Calculated properties

| compound | symmetry | case | theory | remark | result | observed |
|---|---|---|---|---|---|---|
| GeSi2C2Sn | P3m1 | +3.6% shear strain between [1-100] and [11-20] | PBEsol | doubtful: the k-mesh, or the interpolation on it, may be too coarse | intrinsic resistivity at 300 K 32 μΩ·cm | - |
| Ge2SeTe | I-42d, tetragonal | - | PBEsol | - | volume 29 Å³/atom | - |
| Au2BaO4 | I4_1/a, tetragonal | +2.4% uniaxial strain along [001] | PBEsol | - | volume 15 Å³/atom | unstrained Au2BaO4 (I41/a): volume 15.14 Å³/atom (diffraction) |
| AlInS3 | R3m, rhombohedral | +2.25% biaxial strain in the (0001) plane | rev-vdW-DF2 | - | volume 23 Å³/atom | - |
| P2ScTa | R-3m, rhombohedral | - | LAK | - | ΔH_f -1.1 eV per atom | - |
| HfPtSe3Te | P3m1, trigonal | +1.5% biaxial strain in the (0001) plane, other dimensions held | LDA (VWN) | - | mean density of states in a window of roughly ±0.2 eV centred on E_F 0.148 states/eV per atom | - |
| CuLaNiSi | P6_3mc, hexagonal | - | revTPSS | - | mean density of states in a window of roughly ±0.2 eV centred on E_F 0.655 states/eV per atom | - |
| Mg3HgS4 | P-43m | at 1 GPa | PET-MAD-S 1.6 (machine-learned potential) | - | directionally averaged lattice thermal conductivity κ_L at 300 K 5.734 W/m-K; isotopically pure lattice thermal conductivity κ_pure at 300 K, averaged over x, y and z 5.867 W/m-K | - |
| Al4As4InP | R3m, rhombohedral | - | PET-OMat-S+D3(BJ) (machine-learned potential) | without LO-TO splitting | top zone-centre optical mode 438 cm-1 | - |
| Al5CuTa2 | P4/mmm, tetragonal | on the lattice of Mo2CuAl5 | PBEsol+SOC | - | calculated energy band gap 0.0 eV | - |
| B2GaP3 | Imm2, orthorhombic | - | r2SCAN | - | ΔH_f -0.3 eV per atom | - |
| TiSi4C5 | Imm2 | - | HSE06 | - | conduction-band effective mass 0.37 m₀ | - |